Simulation summary

Crystal; Symmetry; Case; Method; Remark; Result; expt.
ordered Ti0.5Zr0.5N; C2/m, No. 12; under uniaxial strain of +1.6% in the [010] direction; r2SCAN; -; "lattice constant a 13.66 Å; lattice parameter b 3.175 Å; cell length c 6.217 Å; density 6.343 g cm⁻³; average nearest-neighbour interatomic distance 2.177 Å; shortest bond length from Zr to its first coordination sphere 2.215 Å"; -
HgZn4S2Te3; Cm, No. 8; -; HSE06; -; "density 5.758 g cm⁻³; average nearest-neighbour interatomic distance 2.460 Å; lattice constant a 13.89 Å; lattice parameter b 4.215 Å; cell length c 10.26 Å; angle between the a and c axes of the conventional cell 119.2 °"; -
LaTi2BiO6; I4mm, No. 107; -; PET-OMat-S (machine-learned potential); -; lowest zone-center optical phonon frequency (negative if imaginary) -50.11 cm-1; -
InGaSSe; P63mc, No. 186; -; HSE06+D3(BJ); -; theoretical band gap 1.55 eV; -
PbCuAsS4; I-4, No. 82; I-4 site ordering, fraction of unlike pairs = 33%; SevenNet-0 (machine-learned potential); -; total energy minus that of the I-4 configuration in which 100% of pairs are unlike 39.07 meV atom⁻¹; -
Co3CuNi2; P3m1; on the lattice of Co3PtNi2; N12; -; theoretical band gap 0.00 eV; -
Na2InBS4; I-4, No. 82; -; HSE06; -; "density 2.891 g cm⁻³; average nearest-neighbour interatomic distance 2.217 Å; lattice constant a 6.192 Å; cell length c 8.984 Å; average distance from the Na site to its 4 nearest neighbors 2.795 Å"; -
ordered Cd0.5Zn0.5S; P-4m2, No. 115; (110) in-plane biaxial strain of -1.6%; PBEsol; -; theoretical band gap 1.36 eV; -
MnCo2Al; Pm-3m, No. 221; -; WC; doubtful: the average over energy may be far from the value at the Fermi level itself, and can even change the other way; DOS near E_F (about ±0.4 eV) 0.763 states/eV per atom; -
SrPtTeO6; P312, No. 149; -; r2SCAN; -; formation energy from the elements -1.62 eV per atom; -
LaNiSb; P63/mmc; -; rMS-RPBEl; -; DOS near E_F (about ±0.2 eV) 0.500 states/eV per atom; -
C2H3N5O2; P212121, No. 19; -; rVV10; doubtful; lattice constant a 3.480 Å; a = 3.607, b = 9.299, c = 14.057 Å (293 K, diffraction, on the paper's own axes)